[DFT-r2SCAN] SrSbAsO6 (P312, trigonal), [1-100], [0001] shear strain component = +1.5%: calculated lowest direct band-gap energy E_dir = 4.033 eV
[DFT-HSE06] CsKIn2F6 (R3), +2.4% biaxial strain in the (10-10) plane: calculated lowest direct band-gap energy E_dir = 4.415 eV
[DFT-PBEsol] rhombohedral LaAlO3 (R-3c): calculated lowest direct band-gap energy E_dir = 3.977 eV [expt.: band gap 5.5 eV (rhombohedral perovskite, single crystal, 300 K, VUV optical absorption)]
[HSE06+D3] C10H8N2S2 (P21/c), at 0.5 GPa: calculated lowest direct band-gap energy E_dir = 3.945 eV
[DFT-HSE06] BeCd7SeTe7 (R3m, rhombohedral): calculated lowest direct band-gap energy E_dir = 1.218 eV
[DFT-HSE06] KCsTeF6 (P312, trigonal), [0001], [11-20] shear strain component = +3.6%: calculated lowest direct band-gap energy E_dir = 5.422 eV, median of the optical transition energies = 12.07 eV, total energy per atom referenced to zero strain = 0.433 meV per atom, shearing stress = 0.204 GPa
[r2SCAN0] Al4B3P3As4 (R3m, rhombohedral): calculated lowest direct band-gap energy E_dir = 2.215 eV
[GW (G0W0@r2SCAN)] ZnHg2Cd2Se3S2 (Cm, monoclinic), +2% biaxial strain in (100), no Poisson relaxation: calculated lowest direct band-gap energy E_dir = 0.780 eV
[DFT-PBEsol] zirconium platinum oxide (ZrPtO4) (I41md, tetragonal): calculated lowest direct band-gap energy E_dir = 1.064 eV
[DFT-HSE06] Ag2HgSiSTe3 (Cm): calculated lowest direct band-gap energy E_dir = 1.084 eV
[DD-RSH-CAM] SrPbMo2O8 (I-4), on the lattice of CaPbMo2O8: calculated lowest direct band-gap energy E_dir = 5.269 eV
[evGW0@r2SCAN] MgCa5Te5S (Cm, monoclinic), ε_biax = -0.75% in the (100) plane: calculated lowest direct band-gap energy E_dir = 3.626 eV
[optPBE-vdW] Cd3Sn4S3Se4 (R3m) (remark: doubtful: the gap is so narrow that the bands may be crossed or inverted): calculated lowest direct band-gap energy E_dir = 0.307 eV
[DFT-HSE06] Ti2KCsO12I2 (C2, monoclinic), ε_biax = +2.4% in the (001) plane: calculated lowest direct band-gap energy E_dir = 3.760 eV, total energy per atom referenced to zero strain = 4.082 meV per atom, direction-averaged in-plane stress σ_ip (positive for tension) = 1.678 GPa
[DFT-HSE06] indium aluminum sulfide (InAlS2) (Cm, monoclinic), fixed InAlSe2 cell: calculated lowest direct band-gap energy E_dir = 2.217 eV
[GW (G0W0@r2SCAN)] Y3AsS3 (Cm), on the lattice of In3AsS3: calculated lowest direct band-gap energy E_dir = 2.712 eV, median of the optical transition energies = 6.146 eV
[DD-r2SCANH] lithium beryllium tin selenide (Li2BeSnSe4) (I-4, tetragonal), external pressure of 1 GPa: calculated lowest direct band-gap energy E_dir = 3.319 eV
[PBEsol0] gallium fluoride (Ga2F3) (C2/m, monoclinic), external pressure of 8 GPa: calculated lowest direct band-gap energy E_dir = 4.231 eV
[DFT-HSE06] Ga3In4P3As4 (R3m, rhombohedral), external pressure of 1.5 GPa: calculated lowest direct band-gap energy E_dir = 0.873 eV
[LDA (VWN)] PbClI (C2/m, monoclinic): calculated lowest direct band-gap energy E_dir = 2.402 eV
[DFT (LDA)] cesium silver hafnium sulfide (Cs2Ag2HfS4) (C222, orthorhombic): calculated lowest direct band-gap energy E_dir = 2.400 eV
[sX-LDA] Cu3TeS3F (R3m): calculated lowest direct band-gap energy E_dir = 2.080 eV, hole effective mass (harmonic mean over directions) = 0.620 m_0
[DFT-r2SCAN] CoPSe (P21/c, monoclinic), ε_biax = +1.2% in the (100) plane: calculated lowest direct band-gap energy E_dir = 0.751 eV
[HSE06+D3(BJ)] Lu2CCl2 (R-3m), +2% uniaxial strain along [1-100], other dimensions held: calculated lowest direct band-gap energy E_dir = 1.868 eV